Simulation summary

formula; symmetry; experiment; method; result
orthorhombic zinc titanium nitride; Pmc2_1; -; DFT-HSE06; calculated direct band gap 3.48 eV
monoclinic Na2CoAlO4; P2/c; -; DFT-HSE06; calculated direct band gap 4.58 eV
monoclinic BaNiInO4; P2/m; -; r2SCAN+U; calculated direct band gap 1.78 eV
triclinic Mo3O5; P-1; -; DFT-HSE06; "calculated direct band gap 1.16 eV; D_calc 6.20 g/cm^3"
triclinic CuCrF8; P-1; -; r2SCAN+U+rVV10; calculated direct band gap 1.14 eV
monoclinic SrCuScF6; P2_1; -; DFT-r2SCAN; calculated direct band gap 2.52 eV
AsSe2; C2; -; DFT-HSE06; calculated direct band gap 1.76 eV
CsK2Si2NH4F20; P1; -; DFT-r2SCAN; calculated direct band gap 4.17 eV
triclinic Cu4FeTiO6; P-1; -; r2SCAN+U; calculated direct band gap 1.36 eV
orthorhombic copper metagermanate; -; CuGeO3 (dehydrated dioptase type, R-3): band gap 3.47 eV (powder, 300 K, UV-VIS reflectance); r2SCAN+U+rVV10; calculated direct band gap 2.66 eV
La2ZnNiS5; Pnma; -; r2SCAN+rVV10; calculated direct band gap 1.34 eV
rhombohedral trimanganese diphosphide; R32; -; DFT-r2SCAN; calculated direct band gap 0.54 eV
monoclinic La4Y2O9; C2/m; -; r2SCANh; "calculated direct band gap 4.97 eV; calculated E_g (with SOC) 4.73 eV; D_calc 6.13 g/cm^3; energy relative to competing phases 20 meV atom⁻¹"
monoclinic germanium(II) selenide; Pm; "GeSe (Pnma): smallest direct gap 1.15 eV (single crystal, room-temperature absorption); GeSe (orthorhombic, Pnma): band gap 1.16 eV"; DFT-HSE06; "calculated direct band gap 0.77 eV; calculated E_g (with SOC) 0.51 eV"
orthorhombic SnMoO5; Pbcn; -; r2SCAN+rVV10; calculated direct band gap 3.05 eV
orthorhombic PbCuO2; Imma; -; SCAN; calculated direct band gap 1.42 eV
orthorhombic Cs2AuBi; Cmme; -; DFT-HSE06; "calculated direct band gap 1.29 eV; calculated E_g (with SOC) 1.18 eV"
cubic ZrPtGe; F-43m; -; DFT-HSE06; "calculated direct band gap 2.47 eV; calculated E_g (with SOC) 1.43 eV"
rutile palladium difluoride; -; density 5.8 g/cm³ (tetragonal); DFT-HSE06; "calculated direct band gap 3.20 eV; D_calc 5.63 g/cm^3; energy relative to competing phases -168 meV atom⁻¹"
monoclinic YBiCo2Se5; P2_1/m; -; r2SCAN+rVV10; calculated direct band gap 0.92 eV
K4CdAsP; I4mm; -; DFT-HSE06; "calculated direct band gap 0.85 eV; calculated E_g (with SOC) 0.79 eV"
orthorhombic Pt3GeSe5; Pnma; -; r2SCAN+rVV10; calculated direct band gap 0.71 eV
monoclinic InGaSe2; Pm; -; DFT-HSE06; "calculated direct band gap 1.36 eV; calculated E_g (with SOC) 1.33 eV"
Ni3VO5; P2/m; -; r2SCAN+U; calculated direct band gap 1.56 eV
CoVWN4; Imm2; -; DFT-r2SCAN; calculated direct band gap 0.61 eV
orthorhombic BaPdO2; Pnma; -; HSEsol; "calculated direct band gap 3.58 eV; D_calc 6.28 g/cm^3; energy relative to competing phases -33 meV atom⁻¹"
tetragonal LaCuSiTe4; P4/nbm; -; HSE06+D3; "calculated direct band gap 1.08 eV; D_calc 6.20 g/cm^3"
trigonal ZnIn2P2Te; P-3m1; -; DFT-HSE06; calculated direct band gap 0.71 eV
triclinic HI2O5F; P1; -; DFT-HSE06; calculated direct band gap 4.62 eV
TlRuO3; R-3; -; DFT-HSE06; calculated direct band gap 1.39 eV
CoSnO4; P2/c; -; r2SCAN+U+rVV10; calculated direct band gap 0.89 eV
Sr2LaScO5; C2/m; -; DFT-r2SCAN; calculated direct band gap 3.60 eV